Calculated properties

With LDA, we obtain for hexagonal Li6AsBi (P-6m2) a calculated smallest valence-to-conduction band gap at the same k-point of 1.174 eV. With r²SCAN, we obtain for tetragonal RuFeCoGa (P4/nmm) an electronic density of states near the Fermi level (within about 0.4 eV) of 0.603 states/eV per atom, a spin polarisation in the vicinity of the Fermi level of 9.55 %, a largest single-site spin moment (m_max) of 2.993 Bohr magnetons and a ΔE relative to the F-43m configuration of -14.08 meV per atom. With LDA, we obtain for orthorhombic ordered Ge0.375Sn0.625 (Fmm2) (remark: doubtful: it includes the strain energy of another functional's geometry) a formation energy per atom of 0.04 eV/atom. With PET-OMAD-S (machine-learned potential), we obtain for tetragonal Mg6CdAl (P4/mmm) a lowest Γ-point phonon frequency excluding acoustic modes (imaginary reported as negative) of 86.37 cm^-1. With r²SCAN, we obtain for monoclinic Ba3Cu4Sb4 (C2/m) a lattice parameter a of 26.89 Å, a b-axis length of 4.610 Å, a c-axis length of 4.835 Å, a crystallographic density Dx of 6.493 g/cc, an average distance from each atom to its closest neighbor of 2.834 Å and a β angle of the conventional unit cell of 100.3 degrees. With HSE06, we obtain for monoclinic PbCd2ZnSe4 (Pm) a calculated band gap Eg of 1.15 eV. Calculations on tetragonal CaAgSn2 (P4/nmm) (with the lattice vectors of CaAgBi2) with PET-MAD-S 1.6 (machine-learned potential) yield an arithmetic mean of the Voigt and Reuss shear moduli of 10.55 GPa, a Young's modulus E in the Hill approximation of 28.37 GPa, an elastic modulus C11 of 49.85 GPa, an elastic modulus C12 of 33.47 GPa, an elastic modulus C13 of 21.51 GPa and an elastic modulus C33 of 33.62 GPa. With HSE06+D3, we obtain for orthorhombic fluorine (F) (Fmmm) (under 4 GPa pressure) (remark: doubtful) a direction-averaged hole mass mh (harmonic mean) of 2.807 m_0. With PBEsol, we obtain for Ca4SnGeS6 (C2/m) a V/N of 22.3 Å³/atom. With HSE06+D3(BJ), we obtain for rhombohedral tantalum dioxide (TaO2) (R-3m) a formation energy per atom of -2.23 eV/atom. With HSE06+D3(BJ), we obtain for orthorhombic C2N2O3 (Pnma) a calculated band gap Eg of 5.00 eV. With v2-sregTM, we obtain for rhombohedral Mg3RhO6 (R-3) (remark: doubtful: a missing or small moment may come from starting with too little spin, or none) an electronic density of states near the Fermi level (within about 0.4 eV) of 0.641 states/eV per atom. Calculations on rhombohedral TaZr3SnO10 (R3m) with SCAN+rVV10 yield a calculated band gap Eg of 0.00 eV. With mBEEF, we obtain for rhombohedral RaMoF6 (R-3m) (+1% equibiaxial strain in (11-20)) a largest single-site spin moment (m_max) of 1.737 Bohr magnetons. With LDA, we obtain for hexagonal YAgAl (P-62m) (remark: doubtful: it includes the strain energy of another functional's geometry) a total-energy difference E − E_Imm2 of 7.94 meV per atom. With PBEsol, we obtain for tetragonal Pt4NiHg (P4/mmm) a lowest Γ-point phonon frequency excluding acoustic modes (imaginary reported as negative) of 52.65 cm^-1. Calculations on Ag2SiTe3 (Imm2) with MS-B86bl yield a formation energy per atom of -0.05 eV/atom. With PBEsol, we obtain for tetragonal MnNi3Pt (I4mm) (remark: not the ground state) a formation energy per atom of 0.00 eV/atom. Calculations on CdI2-type hafnium diselenide (under uniaxial strain of +3% in the [1-100] direction) with HSE06+D3 yield a V/N of 26.0 Å³/atom. Calculations on tetragonal MgAu5Hg2 (I4/mmm) with vdW-DF3-opt2 yield a V/N of 18.5 Å³/atom. Calculations on hexagonal Nb2Mo3N5 (P-6m2) with PET-OMat-S (machine-learned potential) yield a lowest Γ-point phonon frequency excluding acoustic modes (imaginary reported as negative) of 84.19 cm^-1. Calculations on orthorhombic C6H15Cl3CuN2O (Pna21) (under 1 GPa pressure) with rVV10 yield a V/N of 9.2 Å³/atom. When C6H15Cl3CuN2O (Pna21) at ambient pressure is measured, the volume is 9.76 Å³/atom (93 K, diffraction). With PBEsol, we obtain for hexagonal Fe4AuGeC2 (P-6m2) a formation energy per atom of 0.01 eV/atom. Calculations on cubic HfCo5 (F-43m) with HISS yield a calculated band gap Eg of 0.00 eV.